Simulation summary

Calculations on LaBiAl2O6 (Imm2) with r²SCAN shifted to the HSE06 gap yield a refractive index n along [100] at λ = 589 nm of 2.22, a refractive index n$_b$ at 589 nm of 2.22 and a real part of the refractive index for E ∥ c at 589 nm of 2.19.
With r²SCAN+U, we obtain for GaCoSr$_2$O$_5$ (Cmc2$_1$) a B/G of 2.00, a speed of longitudinal sound waves of 5.70 km s⁻¹, a shear wave velocity of 3.12 km s⁻¹, a Debye velocity of 3.48 km s⁻¹, a θ$_D$ of 441 K and a theoretical minimum κ$_L$ of 1.2 W m-1 K-1.
As measured, CdSe (F-43m) has a Young's modulus of 53 GPa (film, on GaSb (211)B substrate, nanoindentation). As measured, CdSe (cadmoselite, wurtzite type, P63mc) has a density of 5.66 g/cm³ (X-ray density). As measured, CdSe (wurtzite, P63mc) has a bulk modulus of 53 GPa. With r²SCAN+rVV10, we obtain for cadmium selenide (P6$_3$mc) a G-modulus of 14.3 GPa, a modulus of elasticity in tension of 39.4 GPa, a ν of 0.38, a D$_{calc}$ of 5.60 g/cm^3, a bulk modulus B of 54.0 GPa and an A^U of 0.23.
With DFT-r2SCAN, we obtain for Zn$_2$Ca$_6$N (Fm-3m) a G-modulus of 17.1 GPa, a modulus of elasticity in tension of 43.6 GPa, a ν of 0.27, a D$_{calc}$ of 2.61 g/cm^3, a bulk modulus B of 32.1 GPa and an A^U of 1.9.